Simulation summary

compound & symmetry & system & functional & remark & result & measured \\
\hline
GaAl2C & P63/mmc & - & r²SCAN & - & a-axis lattice constant 3.052 Å; lattice parameter c 13.22 Å & - \\
Cr1 Ni3 S4 & P$\bar{4}$3m, No. 215 & - & r²SCAN & - & a-axis lattice constant 5.176 Å & - \\
BeO & P42/mnm & Ru substituting for Be, 1 in 16 & HSE & - & a-axis lattice constant 4.685 Å; lattice parameter c 2.744 Å; mean dopant-site bond length (CN = 4) 2.019 Å; volumetric strain based on volume per atom 6.146 % & - \\
Nb2 W5 & R$\bar{3}$m, No. 166 & - & r²SCAN & - & a-axis lattice constant 4.522 Å; lattice parameter c 19.46 Å; crystallographic density D$_{x}$ 15.97 g/cm^3; mean distance to the closest neighbouring atom 2.741 Å; shortest nearest-neighbor distance 2.692 Å & - \\
hexagonal GaTe & - & substitutional P on the Ga site, 25% P & r²SCAN+D3(BJ) & - & a-axis lattice constant 4.248 Å; lattice parameter c 15.84 Å; mean dopant-site bond length (CN = 4) 2.493 Å; volumetric strain based on volume per atom 1.560 % & - \\
Pb3 S2 Sn2 Te3 & Cm, No. 8 & - & GGA-PBEsol & - & a-axis lattice constant 7.542 Å; unit cell dimension b 4.364 Å; lattice parameter c 17.95 Å & - \\
Y6PtTe3S2 & C2/m & Cl substituting for S, 1 in 8 & r²SCAN & - & a-axis lattice constant 7.224 Å; unit cell dimension b 12.49 Å; lattice parameter c 7.407 Å; mean dopant-site bond length (CN = 6) 2.989 Å; volumetric strain based on volume per atom 0.519 % & - \\
D022 VAl$_{3}$ & - & substitutional As on the vanadium site, 1 in 9 & r²SCAN & - & a-axis lattice constant 3.777 Å; lattice parameter c 8.307 Å; mean dopant-site bond length (CN = 12) 2.861 Å; volumetric strain based on volume per atom 2.560 % & - \\
Ge3Sn2SiN8 & Pm & Bi substituting for Sn (site 1 of 2), 1 in 4 & r²SCAN & - & a-axis lattice constant 8.225 Å; unit cell dimension b 3.171 Å; lattice parameter c 8.227 Å; mean dopant-site bond length (CN = 4) 2.148 Å; volumetric strain based on volume per atom 1.658 % & - \\
sillimanite (Al2SiO5) & Pnma & Zn substituting for Si, 1 in 4 & r²SCAN & - & a-axis lattice constant 7.773 Å; unit cell dimension b 5.819 Å; lattice parameter c 7.546 Å; mean dopant-site bond length (CN = 4) 1.857 Å; volumetric strain based on volume per atom 2.731 % & - \\
VRuMo2O10 & P4 & - & GGA-PBEsol & - & a-axis lattice constant 6.798 Å; lattice parameter c 3.792 Å & - \\
Ga1 Ni2 Sc3 & P4/mmm, No. 123 & substitutional Cu on the Ni site, 1 in 8 & r²SCAN & - & a-axis lattice constant 3.203 Å; lattice parameter c 9.790 Å; mean dopant-site bond length (CN = 8) 2.771 Å; volumetric strain based on volume per atom 0.680 % & - \\
Ga1 In1 Sr1 Zn2 & I4mm, No. 107 & - & r²SCAN & - & a-axis lattice constant 4.423 Å; lattice parameter c 11.29 Å; crystallographic density D$_{x}$ 6.058 g/cm^3; mean distance to the closest neighbouring atom 2.766 Å; shortest nearest-neighbor distance 2.569 Å & - \\
Chevrel-phase Mo$_{3}$Te$_{4}$ & - & - & r²SCAN & - & a-axis lattice constant 10.39 Å; lattice parameter c 11.90 Å & a = 10.179, c = 11.674 Å (293 K, diffraction) \\
L10 AuCu & P4/mmm & - & r²SCAN & - & a-axis lattice constant 2.869 Å; lattice parameter c 3.527 Å & a = 2.8, c = 3.67 Å (diffraction) \\
B3 BeS & - & substitutional Au on the Be site, 1 in 16 & r²SCAN & - & a-axis lattice constant 4.921 Å; mean dopant-site bond length (CN = 4) 2.393 Å; volumetric strain based on volume per atom 3.028 % & - \\
Sb1 Ta1 Ti1 & I4/mmm, No. 139 & - & r²SCAN & - & a-axis lattice constant 4.034 Å; lattice parameter c 14.33 Å & - \\
HfTi4N5 & I4/mmm & Zr substituting for Hf, 1 in 5 & r²SCAN & - & a-axis lattice constant 3.050 Å; lattice parameter c 21.54 Å; mean dopant-site bond length (CN = 6) 2.201 Å; volumetric strain based on volume per atom 0.202 % & - \\
BaPd6Ge4 & P-6m2 & Ga substituting for Ge (9-fold site), 1 in 12 & r²SCAN & - & a-axis lattice constant 7.290 Å; lattice parameter c 4.132 Å; mean dopant-site bond length (CN = 9) 2.611 Å; volumetric strain based on volume per atom -0.158 % & - \\
Mg1 Pt7 & Fm$\bar{3}$m, No. 225 & - & r²SCAN & - & a-axis lattice constant 7.868 Å & a = 7.824 Å (cubic) \\
Co1 F6 Tl1 & R$\bar{3}$, No. 148 & substitutional Ir on the Co site, 1 in 4 & r²SCAN & - & a-axis lattice constant 5.141 Å; lattice parameter c 14.39 Å; mean dopant-site bond length (CN = 6) 1.943 Å; volumetric strain based on volume per atom 2.244 % & - \\
Y2IrNi3As4 & P-4m2 & Pb substituting for As (site 1 of 3), 1 in 16 & r²SCAN & - & a-axis lattice constant 4.169 Å; lattice parameter c 9.566 Å; mean dopant-site bond length (CN = 4) 2.536 Å; volumetric strain based on volume per atom 1.572 % & - \\
Hf1 Se3 Te1 V1 & Cm, No. 8 & - & rVV10 & - & a-axis lattice constant 14.23 Å; unit cell dimension b 3.654 Å; lattice parameter c 6.408 Å; crystallographic density D$_{x}$ 6.520 g/cm^3; mean distance to the closest neighbouring atom 2.626 Å; lattice angle β of the conventional cell 114.8 ° & - \\
AgGaO2 & Pna21 & - & r²SCAN & doubtful: the cell may not be fully relaxed & a-axis lattice constant 5.518 Å; lattice parameter c 5.518 Å & a = 5.562, b = 7.147, c = 5.469 Å (293 K, diffraction, on the paper's own axes) \\
Cl2 Cu1 Ga1 I2 & P1, No. 1 & substitutional Te on the Cl site (site 1 of 2), 1 in 12 & HSE & - & a-axis lattice constant 6.363 Å; unit cell dimension b 6.357 Å; lattice parameter c 6.692 Å; mean dopant-site bond length (CN = 2) 2.526 Å; volumetric strain based on volume per atom 0.351 % & - \\
HfFeCoGa & F-43m & Ir substituting for Co, 1 in 8 & r²SCAN & - & a-axis lattice constant 5.984 Å; mean dopant-site bond length (CN = 8) 2.637 Å; volumetric strain based on volume per atom 1.320 % & - \\
Pb1 Se1 Sn1 Te1 & Pmm2, No. 25 & substitutional Sb on the Te site (next to 4 Pb and 2 Sn), 1 in 8 & r²SCAN & - & a-axis lattice constant 4.411 Å; unit cell dimension b 6.253 Å; lattice parameter c 9.077 Å; mean dopant-site bond length (CN = 6) 3.143 Å; volumetric strain based on volume per atom -0.325 % & - \\
In7 N1 P6 & Cm, No. 8 & substitutional Si on the P site (site 3 of 3), 1 in 12 & r²SCAN & - & a-axis lattice constant 7.076 Å; unit cell dimension b 28.88 Å; lattice parameter c 4.049 Å; mean dopant-site bond length (CN = 4) 2.578 Å; volumetric strain based on volume per atom 0.562 % & - \\
Ga2 S1 Si1 & I$\bar{4}$2d, No. 122 & - & r²SCAN & - & a-axis lattice constant 5.536 Å; lattice parameter c 11.24 Å & - \\
chalcopyrite CdSnP$_{2}$ & - & substitutional Te on the Sn site, 1 in 8 & r²SCAN & - & a-axis lattice constant 5.953 Å; lattice parameter c 11.69 Å; mean dopant-site bond length (CN = 4) 2.690 Å; volumetric strain based on volume per atom 1.468 % & - \\
BaSn2O3 & C2/c & H substituting for O (site 2 of 2), 1 in 18 & r²SCAN & - & a-axis lattice constant 5.647 Å; unit cell dimension b 10.78 Å; lattice parameter c 8.186 Å; volumetric strain based on volume per atom -0.805 % & - \\
C1 Cs1 & Pnma, No. 62 & - & HSE & - & a-axis lattice constant 9.659 Å; unit cell dimension b 5.035 Å; lattice parameter c 10.47 Å & a = 9.545, b = 5.001, c = 10.374 Å (on the paper's own axes) \\